{"compound": "Ge2SeS2", "space_group": "Cc, #9", "method": "PBEsol", "formation enthalpy [eV per atom]": -0.2}
{"compound": "K2TiRuO6", "space_group": "Amm2, #38", "method": "PBEsol", "bulk modulus B [GPa]": 65}
{"compound": "Ba3Se2Te", "space_group": "P-3m1, #164", "method": "PBEsol", "wavenumber of the lowest-lying optical phonon at the Brillouin zone centre (negative if imaginary) [cm^-1]": 58.52, "mean high-frequency relative permittivity": 5.850, "n_avg (long-wavelength limit, mean over directions)": 2.419}
{"compound": "Sb3PS2Se4", "space_group": "Cm, #8", "method": "MACE-MPA-0+D3(BJ) (machine-learned potential)", "mean atomic volume [Å3/atom]": 26}
{"compound": "ScIrGa2", "space_group": "Cmcm, #63", "system": "at a pressure of 4.5 GPa", "method": "r2SCAN+SOC", "mean atomic volume [Å3/atom]": 16}
{"compound": "GaAl3P3N", "space_group": "Amm2, #38", "method": "BEEF-vdW", "wavenumber of the lowest-lying optical phonon at the Brillouin zone centre (negative if imaginary) [cm^-1]": 43.17}
{"compound": "ScTiW4", "space_group": "F-43m, #216", "system": "lattice fixed to that of ScTiFe4", "method": "AM05", "mean density of states in a window of roughly ±0.2 eV centred on E_F [states/eV per atom]": 0.516}
{"compound": "Ba2AuN", "space_group": "R3m, #160", "method": "r2SCAN", "mean atomic volume [Å3/atom]": 28}
{"compound": "alpha-quartz GeO2", "space_group": "P3121, #152", "system": "shear strain of +2.25% between the [1-100] and [11-20] directions", "method": "PBEsol", "static dielectric constant": 6, "lab value": "unstrained GeO2 (phase not stated): static permittivity = 7.44 (in the basal plane, 298 K, infrared)"}
{"compound": "GeCl4", "space_group": "I-42m, #121", "method": "rVV10", "wavenumber of the lowest-lying optical phonon at the Brillouin zone centre (negative if imaginary) [cm^-1]": 63.18}
{"compound": "HfTaTi2N4", "space_group": "I4/mmm, #139", "method": "PBEsol", "wavenumber of the lowest-lying optical phonon at the Brillouin zone centre (negative if imaginary) [cm^-1]": 137.5, "phonon contribution to the basal-plane electrical resistivity at room temperature [μΩ-cm]": 23.83, "phonon contribution to the c-axis resistivity at room temperature [μΩ-cm]": 23.25, "dimensionless electron–phonon coupling λ_el-ph": 1.159, "300 K electron mean free path [nm]": 2.502}
{"compound": "CoSi", "space_group": "Pnma, #62", "system": "uniaxial strain ε = -0.5% along [010]", "method": "PBEsol", "remark": "without LO-TO splitting", "highest Γ-point phonon frequency [cm^-1]": 467, "lab value": "unstrained CoSi (B20 cubic, P213): highest zone-centre phonon = 423.4 cm⁻¹ (single crystal, 40 K, inelastic neutron scattering)"}
{"compound": "M-YTaO4", "space_group": "C2/c, #15", "system": "uniaxial strain ε = +1% along [100]", "method": "PET-OMAD-S (machine-learned potential)", "remark": "without LO-TO splitting", "highest Γ-point phonon frequency [cm^-1]": 798, "lab value": "unstrained YTaO4 (C2/c): highest zone-centre phonon = 825 cm⁻¹ (powder, Raman at room temperature)"}
{"compound": "Ta10MoW", "space_group": "C2/m, #12", "system": "+0.75% (001) biaxial strain", "method": "EAM (force field)", "mean atomic volume [Å3/atom]": 18}
{"compound": "LiNiTe2", "space_group": "R-3m, #166", "method": "PBEsol", "remark": "without LO-TO splitting", "highest Γ-point phonon frequency [cm^-1]": 284}
{"compound": "VH4O2BrCl", "space_group": "Cm, #8", "method": "r2SCAN", "remark": "not the ground state", "mean atomic volume [Å3/atom]": 14}
{"compound": "CdZn3S3Te", "space_group": "Cm, #8", "system": "uniaxial strain ε = -1.5% along [100]", "method": "r2SCAN", "E_strained − E_unstrained [meV/atom]": 1.134, "uniaxial normal stress (compression negative) [GPa]": -1.042}
{"compound": "LiAuMoO4", "space_group": "I-4, #82", "method": "BEEF-vdW", "wavenumber of the lowest-lying optical phonon at the Brillouin zone centre (negative if imaginary) [cm^-1]": -62.30}
{"compound": "MnGaSi", "space_group": "I4/mmm, #139", "system": "+1% (001) biaxial strain", "method": "SG4", "mean atomic volume [Å3/atom]": 13}
{"compound": "Mg3Zr2", "space_group": "R-3m", "system": "+3% biaxial strain in the (0001) plane", "method": "r2SCAN", "strain perpendicular to the (0001) plane [%]": -1.000}
{"compound": "Cu2CdSnTe4", "space_group": "I-42m, #121", "system": "+1.6% axial strain along [001] at fixed cross-section", "method": "MACE-MPA-0 (machine-learned potential)", "E_strained − E_unstrained [meV/atom]": 1.301, "uniaxial normal stress (compression negative) [GPa]": 0.828}
{"compound": "Ba3Te", "space_group": "C2/m, #12", "method": "AM05", "mean density of states in a window of roughly ±0.4 eV centred on E_F [states/eV per atom]": 1.326}
{"compound": "CoGa2Se4", "space_group": "I-42m", "system": "+1.5% biaxial strain in the (001) plane, other dimensions held", "method": "r2SCAN", "computed energy gap [eV]": 1.2}
{"compound": "In3AlAs3Sb", "space_group": "Pmm2", "method": "sX-LDA", "remark": "doubtful: the gap is so narrow that the bands may be crossed or inverted", "computed energy gap [eV]": 0.1}